First-principles data

Within LDA (VWN), BiSi3 (Im-3m) (remark: doubtful) is found to have a mean Fermi velocity of 8.925 10⁵ m/s. TiVO4 (Cmmm) (under biaxial strain of +1.2% in the (100) plane) was studied in LDA, where its density of states within about 0.2 eV of the Fermi level equals 0.496 states/eV per atom, its spin polarisation near the Fermi level equals 97.23 % and its largest spin moment on one atom equals 1.010 μB. Within PBEsol, wurtzite CdTe (P63mc) (-0.5% biaxial strain in the (0001) plane) is found to have a volume of 34 Å³/atom. Measurements on unstrained CdTe (F-43m) find a volume of 34.01 Å³/atom (diffraction). Within PET-OMat-S (machine-learned potential), CuO (cupric oxide) (P42/mmc) is found to have a lowest optical phonon at the zone centre (negative if imaginary) of 165.8 cm⁻¹. Ga5PAs4 (I-4) was studied in PET-OMat-S (machine-learned potential), where its formation energy equals -0.3 eV/atom. Within PBE, Pd4SiGe3 (I4mm) is found to have a formation energy of -0.4 eV/atom. SnGeS2 (Pmn21) was studied in PBEsol0 (remark: doubtful: the k-points may have missed a band edge, or a crossing of bands), where its calculated band gap equals 1.8 eV. Hf3TiO8 (P4/mmm) (at 20 GPa) was studied in PBE (remark: doubtful), where its hole mass (harmonic mean over directions) equals 0.685 m_e. Within LDA, a 2D form of GeBiSbS4 (+4% in-plane uniaxial strain perpendicular to the shortest lattice vector, other dimensions fixed) (remark: doubtful) is found to have a work function of 6.4 eV. wurtzite BAs (P63mc) was studied in revPBE (remark: doubtful: it includes the strain energy of another functional's geometry), where its energy relative to the zinc blende structure equals 10.93 meV/atom. A 2D form of InSbSTe2 was studied in HSE06@PBE (remark: doubtful), where its ionization potential equals 6.2 eV. Within PBEsol, Ti4Si3Ge (Pmmm) ((010) biaxial strain, ε∥ = +2%, ε⊥ = 0) (remark: doubtful) is found to have an energy relative to the unstrained cell of 10.69 meV/atom. SnSb (tin antimonide) (P6/mmm) (at 3 GPa) was studied in r2SCAN+SOC, where its density of states within about 0.2 eV of the Fermi level equals 0.472 states/eV per atom and its mean Fermi velocity equals 14.16 10⁵ m/s. AgGaO2 (silver gallium oxide) (P3m1) was studied in r2SCAN (remark: doubtful), where its density of states within about 0.2 eV of the Fermi level equals 0.107 states/eV per atom. Within PBE+D3(BJ), MgSnO2 (Amm2) is found to have a calculated smallest direct gap of 1.267 eV. Within PET-OMat-S (machine-learned potential), RbFeMo2O8 (P-3m1) (+3% uniaxial strain along [1-100], other dimensions held) is found to have an energy relative to the unstrained cell of 4.946 meV/atom and a uniaxial stress, positive in tension of 2.739 GPa. A 2D form of V2O5 (vanadium pentoxide) (+1.2% uniaxial strain along the shortest lattice vector) was studied in PET-OMAD-S+D3(BJ) (machine-learned potential), where its energy relative to the unstrained cell equals 0.825 meV/atom and its uniaxial stress, positive in tension equals 0.808 N/m. KScTi2O6 (Amm2) was studied in LDA, where its hole mass (harmonic mean over directions) equals 1.597 m_e. Within MACE-MPA-0 (machine-learned potential), Sb2Sc5N7 (I-4m2) (remark: doubtful: it relaxed to a cell whose proportions differ from the given one's by over 8%) is found to have a formation energy of -0.9 eV/atom. Within revPBE, a 2D form of NiSe (nickel selenide) (strained +1% along both in-plane axes) is found to have a work function of 4.5 eV. Ga2TeSe (P4/mmm) was studied in PET-MAD-S 1.6 (machine-learned potential), where its formation energy equals 0.1 eV/atom. Si2CGe (P3m1) was studied in WC, where its density of states within about 0.2 eV of the Fermi level equals 0.246 states/eV per atom. Within PBE, YCr6Ge5Si (Cmcm) is found to have a largest spin moment on one atom of 0.000 μB. Within PBE, nitratine (sodium nitrate) (R-3c) ((0001) biaxial strain, ε∥ = -3%, ε⊥ = 0) is found to have an energy relative to the unstrained cell of 7.609 meV/atom and a mean in-plane stress, positive in tension of -2.777 GPa.